Calculated properties

Task: estimate the r²SCAN result for ordered InP0.6Sb0.4 in Cm.
Answer: lattice parameter a 14.41 Å, b lattice parameter 4.359 Å, c lattice constant 10.69 Å, ρ_calc 5.177 g/cm³, mean nearest-neighbor separation 2.614 Å and β (conventional cell) 119.5 °

Q: What does r²SCAN give for HgZnSeTe in P3m1?
A: The lattice parameter a is 4.339 Å, the c lattice constant is 7.116 Å, the ρ_calc is 6.763 g/cm³, the mean nearest-neighbor separation is 2.562 Å and the separation of the closest pair of atoms is 2.451 Å.

Q: What does GGA-PBEsol give for palladium ditelluride (PdTe2) in Pa-3?
A: The lattice parameter a is 6.564 Å.

Task: estimate the GGA-PBEsol result for a cerium-for-silicon substitution (CeSi) (site 2 of 2) in GeSi2N4 in Cc (1 in every 8 substituted).
Answer: lattice parameter a 6.630 Å, b lattice parameter 9.490 Å, c lattice constant 5.812 Å, mean dopant–neighbour distance over the 4 closest atoms 2.196 Å and change in cell volume per atom 5.967 %

Q: What does GGA-PBE give for W2MoO9 in Cmmm?
A: The lattice parameter a is 5.416 Å, the b lattice parameter is 16.25 Å, the c lattice constant is 3.829 Å, the ρ_calc is 5.989 g/cm³, the mean nearest-neighbor separation is 1.913 Å and the average bond length from W to its 6 closest atoms is 1.917 Å.

Task: estimate the r2SCAN+D3(BJ) result for NbMoSSe3 in P3m1.
Answer: lattice parameter a 3.345 Å and c lattice constant 25.50 Å

Task: estimate the GGA-PBEsol result for an antimony-for-silicon substitution (SbSi) (8-fold site) in Y2Sc2Si3 in P-6m2 (1 in every 12 substituted).
Answer: lattice parameter a 4.635 Å, c lattice constant 9.532 Å, mean dopant–neighbour distance over the 8 closest atoms 3.088 Å and change in cell volume per atom 3.070 %

Task: estimate the GGA-PBEsol result for a 2D sheet of aluminum chloride (AlCl3) (biaxially strained in-plane by +1%).
Answer: lattice parameter a 5.987 Å and thickness between the outermost atoms 2.650 Å

Task: estimate the r²SCAN result for silver (Ag) in R-3m.
Answer: lattice parameter a 2.908 Å and c lattice constant 21.32 Å

Q: What does r²SCAN give for a phosphorus-for-silicon substitution (PSi) (3-fold site) in Si2CGe in P3m1 (1 in every 18 substituted)?
A: The lattice parameter a is 3.485 Å, the c lattice constant is 5.881 Å and the change in cell volume per atom is 1.827 %.

Q: What does r²SCAN give for Mg substituting for Ga (site 3 of 4) in Ga4Al3Sb7 in Cm (1 in 12)?
A: The lattice parameter a is 7.555 Å, the b lattice parameter is 4.361 Å, the c lattice constant is 25.00 Å, the mean dopant–neighbour distance over the 4 closest atoms is 2.761 Å and the change in cell volume per atom is 0.696 %.

Q: What does GGA-PBE give for an oxygen-for-nitrogen substitution (ON) (next to 6 Hf) in ordered Hf0.6Zr0.4N in R-3m (6.67% O substitution)?
A: The lattice parameter a is 3.227 Å, the c lattice constant is 39.55 Å, the mean dopant–neighbour distance over the 6 closest atoms is 2.363 Å and the change in cell volume per atom is 0.206 %.

Q: What does LDA give for a carbon-for-nitrogen substitution (CN) (site 1 of 2) in HfWN in P31m (11.1% C substitution)?
A: The lattice parameter a is 5.248 Å, the c lattice constant is 4.932 Å, the mean dopant–neighbour distance over the 6 closest atoms is 2.156 Å and the change in cell volume per atom is 0.328 %.

Task: estimate the r²SCAN result for ordered Mg0.5Zn0.5O in Cm.
Answer: lattice parameter a 11.71 Å, b lattice parameter 3.264 Å, c lattice constant 5.616 Å, ρ_calc 4.275 g/cm³, mean nearest-neighbor separation 1.965 Å and β (conventional cell) 118.3 °

Q: What does GGA-PBE give for a gold-for-nickel substitution (AuNi) in CoNiAl2 in P4/mmm (12.5% Au substitution)?
A: The lattice parameter a is 2.915 Å, the c lattice constant is 5.734 Å, the mean dopant–neighbour distance over the 8 closest atoms is 2.615 Å and the change in cell volume per atom is 2.397 %.

Task: estimate the GGA-PBEsol result for galena (PbS) in Fm-3m.
Answer: lattice parameter a 5.903 Å
Measurements on it find a = 5.908 Å (rock salt, 1.2 K, neutron powder diffraction).